GGA-PBE run on Ge3N4 in I-43d, substitutional C impurity at the N site, dopant: C, 12.5% finished: unit-cell edge length a = 6.922 Å, ⟨d⟩ from the doped site to its 3 NNs = 1.914 Å, volume change per atom = 2.071 %
GGA-PBEsol run on InN3ScY in P3m1 finished: unit-cell edge length a = 3.321 Å, lattice parameter c = 7.946 Å
GGA-PBEsol run on ordered CsTlBr0.5Cl2.5 in I4mm finished: unit-cell edge length a = 7.815 Å, lattice parameter c = 11.31 Å, mass per unit volume = 4.478 g/cm3, mean nearest-neighbour distance = 2.873 Å, average bond length from Cs to its 12 closest atoms = 3.949 Å
GGA-PBE run on NaNbO3 in R3c, N substituting for O, 16.7% N finished: unit-cell edge length a = 5.618 Å, lattice parameter c = 13.84 Å, mean distance between the dopant and the closest atom = 2.027 Å, volume change per atom = 1.918 %
GGA-PBEsol run on PdNiGe2 in Pmn21 finished: unit-cell edge length a = 3.487 Å, lattice constant b = 5.575 Å, lattice parameter c = 5.989 Å, mass per unit volume = 8.852 g/cm3, mean nearest-neighbour distance = 2.406 Å, smallest interatomic separation = 2.399 Å
GGA-PBE run on AlLiO2 in P4_12_12 finished: unit-cell edge length a = 5.221 Å, lattice parameter c = 6.299 Å, mass per unit volume = 2.550 g/cm3, mean nearest-neighbour distance = 1.819 Å, average bond length from Al to its 4 closest atoms = 1.778 Å [experiment: a = 5.169, c = 6.268 Å (γ, tetragonal), density 2.55 g/cm³ (γ)]
PBE+D3(BJ) run on InGa3Se3S in P3m1, under +2% of biaxial strain in the (0001) plane (on the ordered crystal's own axes) finished: unit-cell edge length a = 3.863 Å, lattice parameter c = 15.76 Å
GGA-PBE run on As2CdMg2 in P-4m2, substitutional Ag impurity at the Mg site, dopant: Ag, 12.5% finished: unit-cell edge length a = 3.919 Å, lattice parameter c = 7.180 Å, ⟨d⟩ from the doped site to its 11 NNs = 3.104 Å, volume change per atom = -0.294 %
r²SCAN run on NaSb in P2_1/c finished: unit-cell edge length a = 6.790 Å, lattice constant b = 6.334 Å, lattice parameter c = 12.48 Å, mass per unit volume = 4.029 g/cm3, mean nearest-neighbour distance = 3.048 Å, conventional unit-cell parameter β = 117.2 ° [experiment: a = 6.8, b = 6.34, c = 12.48 Å (experimental cell quoted from Crystal Structures 1, on the paper's own axes), density 4.03 g/cm³ (X-ray)]
DFT-LDA run on MnS in Fm-3m finished: unit-cell edge length a = 4.796 Å, mass per unit volume = 5.237 g/cm3, mean nearest-neighbour distance = 2.398 Å, smallest interatomic separation = 2.398 Å [experiment: MnS (cubic, Fm-3m): density 3.99 g/cm³ (theoretical density)]
GGA-PBEsol run on GaSiV6 in Pm-3 finished: unit-cell edge length a = 4.702 Å
GGA-PBE run on AuCd-type IrMo finished: unit-cell edge length a = 4.460 Å, lattice constant b = 2.772 Å, lattice parameter c = 4.844 Å, mass per unit volume = 15.98 g/cm3, mean nearest-neighbour distance = 2.729 Å, smallest interatomic separation = 2.729 Å [experiment: a = 4.429, b = 2.752, c = 4.804 Å (polycrystal, X-ray powder diffraction, on the paper's own axes)]
GGA-PBEsol run on LaSc2RuO6 in R3 finished: unit-cell edge length a = 5.444 Å, lattice parameter c = 14.44 Å
r2SCAN+D3(BJ) run on Sn4S3Se5 in Pm, P substituting for S (site 1 of 3), 1 in 6 finished: unit-cell edge length a = 5.900 Å, lattice constant b = 3.804 Å, lattice parameter c = 13.11 Å, ⟨d⟩ from the doped site to its 3 NNs = 2.605 Å, volume change per atom = -2.549 %
GGA-PBEsol run on Ga2InN3 in P-3m1 finished: unit-cell edge length a = 3.084 Å, lattice parameter c = 7.589 Å
GGA-PBE run on ordered In0.6Al0.4As0.2Sb0.8 in Cm finished: unit-cell edge length a = 14.96 Å, lattice constant b = 4.506 Å, lattice parameter c = 11.04 Å
GGA-PBEsol run on B20 MnSi in P2_13 finished: unit-cell edge length a = 4.471 Å, mass per unit volume = 6.171 g/cm3, mean nearest-neighbour distance = 2.259 Å, smallest interatomic separation = 2.259 Å [experiment: a = 4.56 Å, density 5.9 g/cm³ (given as specific gravity)]
GGA-PBE run on AlNb4Te8 in F-43m finished: unit-cell edge length a = 11.27 Å, mass per unit volume = 6.583 g/cm3, mean nearest-neighbour distance = 2.710 Å, smallest interatomic separation = 2.666 Å
r²SCAN run on InN, substitutional C impurity at the N site, dopant: C, 12.5% finished: unit-cell edge length a = 3.555 Å, lattice parameter c = 5.778 Å, ⟨d⟩ from the doped site to its 4 NNs = 2.183 Å, volume change per atom = 1.134 %
GGA-PBE run on ordered Zr0.25Ti0.75O2 in P2/m, substitutional F impurity at the O site (site 1 of 4), site fraction 1/16 finished: unit-cell edge length a = 4.731 Å, lattice constant b = 3.062 Å, lattice parameter c = 9.478 Å, ⟨d⟩ from the doped site to its 3 NNs = 2.203 Å, volume change per atom = 1.557 %
GGA-PBE run on cubic BaSnO3 in Pm-3m, Zr substituting for Sn, 1 in 8 finished: unit-cell edge length a = 4.184 Å, ⟨d⟩ from the doped site to its 6 NNs = 2.103 Å, volume change per atom = 0.402 %
r²SCAN run on ordered GaP0.5As0.25Sb0.25 in Amm2, substitutional Ge impurity at the As site, site fraction 1/4 finished: unit-cell edge length a = 3.997 Å, lattice constant b = 7.967 Å, lattice parameter c = 11.49 Å, ⟨d⟩ from the doped site to its 4 NNs = 2.453 Å, volume change per atom = -0.035 %
GGA-PBE run on cubic Ag2O in Pn-3m, N substituting for O, 1 in 8 finished: unit-cell edge length a = 4.792 Å, ⟨d⟩ from the doped site to its 4 NNs = 2.016 Å, volume change per atom = -1.186 %
GGA-PBE run on Au2CuIn in P4/mmm, (001) biaxial strain, ε∥ = +1% finished: unit-cell edge length a = 4.262 Å, lattice parameter c = 3.875 Å